DFT results

* LaTeCl in P4/nmm, No. 129: PBE ΔH$_{f}$ -1.99 eV per atom
* BaCaBi in P6$_{3}$/mmc, No. 194: r²SCAN ΔH$_{f}$ -0.82 eV per atom
* HfZrO4 in R-3m: r²SCAN ΔH$_{f}$ -3.70 eV per atom
* MgCd2WO6 in C2/m: r²SCANh ΔH$_{f}$ -2.06 eV per atom
* tetragonal RbO$_{2}$ in I4/mmm, No. 139: PBE ΔH$_{f}$ -0.85 eV per atom [expt.: RbO2 (tetragonal CaC2 type, I4/mmm): formation enthalpy -285 kJ/mol (298 K)]
* SrPbO$_{2}$ in Fdd2, No. 43: rev-vdW-DF2 ΔH$_{f}$ -2.04 eV per atom
* NiSi in Pmmn: r²SCAN ΔH$_{f}$ -0.41 eV per atom [expt.: NiSi (Pnma): formation enthalpy -86.1 kJ/mol (298 K)]
* NaTe in P63/mmc, no spin: HSE06 ΔH$_{f}$ -0.76 eV per atom [expt.: NaTe (phase not stated): formation enthalpy -173.3 kJ/mol]
* CsLuCdS$_{3}$ in Cmcm, No. 63: r²SCAN ΔH$_{f}$ -1.64 eV per atom
* PTe$_{3}$ in P321, No. 150, spin polarization neglected: r²SCAN+rVV10 ΔH$_{f}$ 0.19 eV per atom
* AsOCl$_{3}$ in Cmc2$_{1}$, No. 36: rev-vdW-DF2 ΔH$_{f}$ -0.72 eV per atom
* NiBeSi in Pnma, No. 62, spin polarization neglected: r²SCAN ΔH$_{f}$ -0.29 eV per atom
* Mg$_{5}$BeN$_{4}$ in Pm, No. 6: r²SCAN ΔH$_{f}$ -0.88 eV per atom
* Zr$_{6}$FeAl$_{2}$ in P$\bar{6}$2m, No. 189, spin polarization neglected: r²SCAN ΔH$_{f}$ -0.26 eV per atom
* CsUF4 in Pnma: r²SCAN ΔH$_{f}$ -3.66 eV per atom
* Tl$_{4}$Ca$_{3}$O$_{9}$ in C2/m, No. 12: r²SCAN ΔH$_{f}$ -1.71 eV per atom
* spinel Ni$_{2}$CoO$_{4}$ in Fd$\bar{3}$m, No. 227: r²SCAN+U ΔH$_{f}$ -1.13 eV per atom
* CdSiTe3 in C2/m: r²SCAN+rVV10 ΔH$_{f}$ -0.20 eV per atom
* RuOCl$_{2}$ in Immm, No. 71: PBE ΔH$_{f}$ -0.79 eV per atom
* YbOCl in R$\bar{3}$m, No. 166: r²SCAN+rVV10 ΔH$_{f}$ -3.15 eV per atom [expt.: formation enthalpy -3.324 eV/atom (powder, average of published experimental values)]
* Li2Mn2Hg13O3 in P-1: r²SCAN ΔH$_{f}$ -0.66 eV per atom
* Sr$_{2}$CoSi$_{2}$O$_{7}$ in C2/c, No. 15: r²SCAN+U ΔH$_{f}$ -2.99 eV per atom
* FeNbCl$_{6}$ in C2, No. 5: r²SCAN+U ΔH$_{f}$ -1.38 eV per atom
* Cr$_{5}$Se$_{5}$S$_{2}$Cl in Cm, No. 8: r²SCAN ΔH$_{f}$ -0.94 eV per atom
* Hg$_{3}$O$_{2}$Cl$_{2}$ in I2$_{1}$3, No. 199: r²SCAN+rVV10 ΔH$_{f}$ -0.53 eV per atom
* KZn3InO5 in R3m: r²SCAN ΔH$_{f}$ -1.70 eV per atom
* MnO(OH) in Pmn2$_{1}$, No. 31: r²SCAN+U+rVV10 ΔH$_{f}$ -1.69 eV per atom [expt.: MnO(OH) (monoclinic, P21/c): formation enthalpy -577 kJ/mol, or -1.5 eV/atom (298 K)]
* Na2AgSn2 in I41/a: r²SCAN ΔH$_{f}$ -0.13 eV per atom
* Fe$_{5}$V$_{3}$O$_{12}$ in R3, No. 146: r²SCAN+U ΔH$_{f}$ -2.00 eV per atom
* Cs$_{2}$GeI$_{2}$Br$_{4}$ in P4/mmm, No. 123: HSEsol ΔH$_{f}$ -1.12 eV per atom
* SrCaMnO$_{4}$ in I4mm, No. 107: r²SCAN+U ΔH$_{f}$ -2.75 eV per atom
* TbHCl$_{2}$ in P6$_{3}$/mmc, No. 194: rev-vdW-DF2 ΔH$_{f}$ -1.95 eV per atom